First-principles data

We ran r²SCAN on CrO₆Si₂Tl (C222, orthorhombic) and found that its largest spin moment on one atom is 2.760 μB. In the lab, unstrained CuNbO3 (C2/m) shows a volume of 13.54 Å³/atom (diffraction). We ran LDA on CuNbO₃ (R3̄c, rhombohedral) (-2.4% strain applied along the [11̄00] axis) and found that its volume is 11 Å³ per atom. Measurements on C2Sr (C2/c) find a volume of 19.25 Å³/atom (diffraction). When monoclinic C₂Sr is calculated with r²SCAN, the volume is 19 Å³ per atom. When AuSe₂Tl (I4̄m2, tetragonal) (ε_biax = +1% in the (001) plane, all other strains zero) is calculated with optB88-vdW, the density of states within about 0.2 eV of the Fermi level is 0.838 states/eV per atom, the mean Fermi velocity is 3.587 10⁵ m/s, the energy relative to the unstrained cell is 1.154 meV/atom and the mean in-plane stress, positive in tension is 0.685 GPa. When MgCd2Mn3Te6 (P4/mmm) is calculated with PBEsol, the energy of formation is -0.1 eV per atom. When LuO₆ScTi₂ (P3̄m1, trigonal) is calculated with MACE-MPA-0 (machine-learned potential) (remark: without LO-TO splitting), the top optical phonon is 576 cm⁻¹. We ran PBEsol on La₂MgO₆Zr (P2₁/c, monoclinic) (uniaxial ε_[100] = +1.5%, ε_⊥ = 0) and found that its computed band gap is 4.2 eV. When Li₂NbO₆Ta (R3, rhombohedral) (applied [0001]–[11̄00] shear of +2.4%) is calculated with PBE (remark: doubtful), the mean electron mass is 3.21 electron masses. We ran HSE03 on a 2D slab of GaInSe₂ (uniaxially strained by +0.8% along a shortest lattice vector) and found that its computed band gap is 2.0 eV. When NWZr (P3m1, trigonal) is calculated with PBE, the bulk modulus is 231 GPa. When GeO₈Ti₃ (C2/m, monoclinic) is calculated with PBE, the volume is 10 Å³ per atom. When WNbS4 (P-6m2) is calculated with rev-vdW-DF2, the density of states within about 0.2 eV of the Fermi level is 0.427 states/eV per atom. We ran PBEsol on AsIn₂N (P4̄m2, tetragonal) (-2% (001) biaxial strain) (remark: doubtful) and found that its density of states within about 0.2 eV of the Fermi level is 0.205 states/eV per atom. We ran r²SCAN on WMoAl10 (P312) (at 8 GPa) and found that its volume is 14 Å³ per atom. We ran PET-OMat-S (machine-learned potential) on HfN₃TiZr (P3m1, trigonal) and found that its shear modulus (Hill average) is 143.4 GPa, its Young's modulus (Hill average) is 359.6 GPa, its elastic constant C11 is 419.1 GPa, its elastic constant C12 is 138.3 GPa, its elastic constant C13 is 167.9 GPa and its elastic constant C33 is 404.8 GPa. We ran HSE06@PBE on GeSiO4 (C2) and found that its computed smallest direct gap is 6.220 eV. When CuScF2I2 (P4mm) is calculated with PET-MAD-S 1.6 (machine-learned potential) (remark: doubtful: it includes the strain energy of another functional's geometry), the energy of formation is -2.2 eV per atom. When O₈ScTa₂Y (C2, monoclinic) is calculated with PBE, the lattice constant a is 6.893 Å, the lattice constant b is 10.89 Å, the lattice constant c is 5.027 Å, the density is 7.249 g/cm³, the mean distance to the nearest neighbour is 1.967 Å and the β of the conventional cell is 130.8 °. We ran PBE+D3(BJ) on 1T-NiTe2 (P-3m1) (-3% uniaxial strain along [0001]) (remark: without LO-TO splitting) and found that its top optical phonon is 223 cm⁻¹. When BiGaInP (Pmm2, orthorhombic) is calculated with MACE-MPA-0 (machine-learned potential) (remark: doubtful: it relaxed to a cell whose proportions differ from the given one's by over 8%), the volume is 29 Å³ per atom. When BaCdOS (R3m, rhombohedral) (at the lattice parameters of BaSrOS) is calculated with HSE06@PBE, the computed smallest direct gap is 2.445 eV. When GeO₇Sc₂Si (Cm, monoclinic) (-0.8% (001) biaxial strain) is calculated with PBEsol, the volume is 12 Å³ per atom. When 10H-SZn (-3% strain applied along the [11̄00] axis) is calculated with Stillinger-Weber (force field), the energy relative to the unstrained cell is 4.040 meV/atom and the uniaxial stress, positive in tension is -2.336 GPa. We ran HSEsol on matlockite-type ClFSr and found that its computed band gap is 7.2 eV. Experimentally, unstrained CTa (Fm-3m) has a volume of 11.04 Å³/atom (diffraction). We ran PBE on rock-salt CTa (-3% (001) biaxial strain) and found that its volume is 11 Å³ per atom. We ran r²SCAN on AgAlF₁₂Pt₂ (P1̄, triclinic) and found that its volume is 13 Å³ per atom. When Cu₄GeO₈Si (I4̄, tetragonal) is calculated with SevenNet-0 (machine-learned potential) (remark: doubtful: it relaxed to a cell whose proportions differ from the given one's by over 8%), the energy of formation is -1.2 eV per atom. We ran PET-OMat-S (machine-learned potential) on KLa₂RbS₄ (C2/m, monoclinic) (remark: without LO-TO splitting) and found that its top optical phonon is 245 cm⁻¹. When CSi7 (R3) is calculated with PBEsol, the volume is 16 Å³ per atom. Experimentally, GaNaO2 (Pna21) has a density of 3.91 g/cm³ (β-NaFeO2 type) and a = 5.498, b = 7.206, c = 5.298 Å (diffraction, on the paper's own axes). When β-GaNaO₂ is calculated with PBEsol, the density is 3.916 g/cm³, the mean distance to the nearest neighbour is 1.957 Å, the lattice constant a is 5.532 Å, the lattice constant b is 7.198 Å, the lattice constant c is 5.312 Å and the mean distance from the Na site to its 4 nearest neighbours is 2.309 Å. When BaCo₂F₈Sr (P2₁/m, monoclinic) is calculated with PBE+U, the net moment is 0.0 μB per atom. We ran PBEsol on inverse Heusler Mn2CoSi (F-43m) and found that its density of states within about 0.2 eV of the Fermi level is 0.765 states/eV per atom, its mean Fermi velocity is 1.345 10⁵ m/s, its spin polarisation near the Fermi level is 98.60 % and its largest spin moment on one atom is 2.501 μB.